Simulation summary

Formula & Space group & Method & Computed Eg [eV] & measured \\
\hline
strontium metatantalate & P-31m, #162 & RS-DDH & 6.90 & SrTa2O6 (Pnma): band gap = 4.4 eV (powder, diffuse-reflection absorption spectroscopy) \\
PtNiCu2 & P4/mmm, #123 & r2SCAN+rVV10 & 0.00 & - \\
CdO & F-43m & HLE16 & 1.56 & CdO (Fm-3m): optical gap = 2.1 eV (mostly optical values, may exceed electronic gap) \\
ZnAlGaSe4 & I-4, #82 & r2SCAN meta-GGA & 2.54 & - \\